Within PBE+D3(BJ), PtSnS2Se2 (space group Pm, monoclinic) ((001) plane strained biaxially by +4.5%) is found to have an a of 6.703 angstrom, a unit cell dimension b of 3.876 angstrom, a cell length c of 9.950 angstrom, a volumetric mass density of 6.883 g cm⁻³, an average nearest-neighbor distance of 2.584 angstrom and a distance from platinum to the closest atom in its first coordination shell of 2.481 angstrom.

AlInN2 (space group Cm, monoclinic) ([010] axis strained uniaxially by +2.4%) was studied in r²SCAN, where its hole effective mass (harmonic mean over directions) equals 0.512 m_e, its E_strained − E_unstrained equals 5.124 meV atom⁻¹ and its uniaxial stress (+ tensile, − compressive) equals 5.311 GPa.

HfZnCu2S4 (space group I-4, tetragonal) was studied in revTPSS, where its theoretical bandgap equals 1.38 eV.

Within DFT-LDA, a sheet of GaSbSTe2 (remark: without LO-TO splitting) is found to have a top zone-centre optical mode of 253 cm^-1.

Li2TaNbO6 (space group R3) (+1.6% uniaxial strain along [1-100]) was studied in GGA-PBEsol, where its cell volume per atom equals 10.6 Å³ per atom.

Within DFT-LDA, TiSi2O6 (space group C222, orthorhombic) ([010] axis strained uniaxially by -1.6%) is found to have an E_strained − E_unstrained of 0.949 meV atom⁻¹ and a uniaxial stress (+ tensile, − compressive) of -1.207 GPa.

Pd2SeTe (space group P-6m2, hexagonal) ((0001) plane strained biaxially by -2%) was studied in PBE+SOC, where its density of states within about 0.2 eV of the Fermi energy equals 0.543 states/eV per atom.

Within r²SCAN+D4, Ba (space group Im-3m) is found to have a cell volume per atom of 64.7 Å³ per atom. In experiments on Ba (Im-3m), the volume is 62.50 Å³/atom (5 K, diffraction).